PdIn2 (space group Fddd), (010) surface, 4.9 Å film by r2SCAN+SOC → workfunction 4.22 eV
β-Sr2SiO4 (space group P21/c), Mg substituting for Sr (17-fold site), 1 in 16 by hybrid DFT (HSE06) → theoretical width of the largest electronic gap close to E_F 6.068 eV, theoretical energy gap between occupied and unoccupied states 6.068 eV
Be1 S2 Se2 Zn3(11-20) (space group R3m, No. 160), 3.8 Å thin film by HSE03 → theoretical direct band gap 3.833 eV
Mg14InSn (space group P4/mmm) by DFT-PBEsol → density of states within about 0.4 eV of the Fermi energy 0.415 states/eV per atom
Ni3 Ti7 (space group P63mc, No. 186) by DFT-PBEsol → compression modulus 139 GPa
Ru1 Ti2(010) (space group Cmcm, No. 63), 13.2 Å thin film by hybrid DFT (HSE06) (remark: doubtful: it includes the strain energy of another functional's geometry) → E_surf 2.74 J/m²
La2 Sn2 Sr1 (space group P4/mbm, No. 127) by DFT (LDA) (remark: doubtful: it includes the strain energy of another functional's geometry) → enthalpy of formation -0.66 eV/atom
Cd2ZnS2Te (space group Imm2), (010) surface, 8.4 Å film by DFT (LDA) → electron affinity (EA) 4.52 eV
clinopyroxene MgGeO3 (space group C2/c), Mo substituting for Mg (site 2 of 2), 25% Mo by hybrid DFT (HSE06) (remark: doubtful: the moment doesn't fit the electron count, so bands are partly filled on this k-mesh) → theoretical width of the largest electronic gap close to E_F 1.681 eV, theoretical energy gap between occupied and unoccupied states 0.000 eV, net spin magnetic moment per cell 3.167 Bohr magnetons, maximum site-projected spin moment 1.993 Bohr magnetons; vs measured: undoped MgGeO3 (Pbca): optical gap 5.68 eV (polycrystal, 295 K, diffuse reflectance)
cubic ZnO2, substitutional germanium on the zinc site (GeZn), substituted fraction x = 1/8 by DFT-PBEsol → ΔE_sub 1.59 eV
Br5 K2 Li3(010) (space group C2/m, No. 12), 6.3 Å thin film by hybrid DFT (HSE06) → ionization potential (IP) 6.60 eV
Be1 Cd3 Mg2 Te6 (space group P3m1, No. 156) by hybrid DFT (HSE06) → enthalpy of formation -0.67 eV/atom
S2 Sn1 Te2 Zr1 (space group P3m1, No. 156), substitutional gallium on the tin site (GaSn) (next to 6 S), substituted fraction x = 1/8 by r2SCAN+D3(BJ) → ΔE_sub 0.01 eV
As1 Ir4 Sb3 Te4 (space group P1, No. 1) by LAK (remark: doubtful: it includes the strain energy of another functional's geometry) → formation energy referenced to the Pca21 phases of IrAsTe and IrSbTe 18.19 meV/atom
LaY3Te4 (space group Cmmm), neutral N interstitial, 48-atom cell by HISS → density of states within about 0.4 eV of the Fermi energy 0.473 states/eV per atom
Cu3SbSe4 (space group P-43m), P substituting for Se, 1 in 16 by DFT-PBEsol → ΔE_sub 0.60 eV
B2 Cr1 Ir5 Sc2 (space group P4/mbm, No. 127), substitutional gallium on the boron site (GaB), substituted fraction x = 1/8 by HISS → net spin magnetic moment per cell 11.8 Bohr magnetons, maximum site-projected spin moment 3.113 Bohr magnetons
S2 Se4 Sn2 Ta1 (space group P3m1, No. 156) by HSEsol → density of states within about 0.4 eV of the Fermi energy 0.198 states/eV per atom
C2 Ga1 Ge1 Hf4 (space group P-6m2, No. 187), substitutional silicon on the carbon site (SiC), substituted fraction x = 1/8 by DFT (r2SCAN) → ΔE_sub 3.28 eV
Hf1 N4 Nb1 Zr2(11-20) (space group R-3m, No. 166), 6.4 Å thin film by hybrid DFT (HSE06) (remark: doubtful: it includes the strain energy of another functional's geometry) → E_surf 2.72 J/m²
In2 S3 (space group Imm2, No. 44) by r2SCAN+rVV10 (remark: doubtful: it includes the strain energy of another functional's geometry) → enthalpy of formation -0.75 eV/atom; vs measured: In2 S3 (I41/amd): formation enthalpy -355.6 kJ/mol (298 K)
kyanite (Al2SiO5) (space group P-1, No. 2), substitutional iridium on the silicon site (IrSi) (site 2 of 2), substituted fraction x = 1/4 by r2SCAN+rVV10 → net spin magnetic moment per cell 1 Bohr magnetons, maximum site-projected spin moment 0.470 Bohr magnetons
Al5 As5 Ga1 Sb1 (space group P3m1, No. 156), substitutional tellurium on the antimony site (TeSb), substituted fraction x = 1/4 by DFT-PBEsol (remark: doubtful) → ΔE_sub -0.05 eV
CrPt6Sb (space group P4/mmm), neutral Cr vacancy, 32-atom cell, from the pure elements by hybrid DFT (HSE06) (remark: doubtful: it includes the strain energy of another functional's geometry) → ΔE_f 2.12 eV
BiSbTe3 (space group R3m), sheet, 3 layers by r2SCAN+D3(BJ) (remark: doubtful) → ionization potential (IP) 5.05 eV
trigonal BiF3(0001), 10.7 Å thin film by HLE16 → electron affinity (EA) 4.49 eV
HfZr3S7Se (space group P3m1), Sc substituting for Zr (site 1 of 3), 1 in 9 by HSE06+D3(BJ) (remark: doubtful: it includes the strain energy of another functional's geometry) → ΔE_sub 0.81 eV
Cd4 S1 Se3 (space group Amm2, No. 38) by MACE-MPA-0 (machine-learned potential) → enthalpy of formation -0.63 eV/atom
inverse spinel CuGa2O4 (space group Imma), Al substituting for Ga (4-fold site), 1 in 8 by DFT-PBEsol → net spin magnetic moment per cell 4 Bohr magnetons, maximum site-projected spin moment 0.630 Bohr magnetons
Ag1 S2 Se1 Y4 (space group P2/m, No. 10), neutral selenium-on-silver antisite defect (SeAg), 32 atoms per supercell, pure elements as reference by DFT-PBEsol → ΔE_f -3.69 eV
Ga6AlP3As4 (space group Cm), Pb substituting for Ga (site 3 of 6), 1 in 18 by SevenNet-l3i5+D3(BJ) (machine-learned potential) → ΔE_sub 1.51 eV
SiP (space group R3m), sheet, 4 layers by rVV10 (remark: doubtful) → electron affinity (EA) 4.62 eV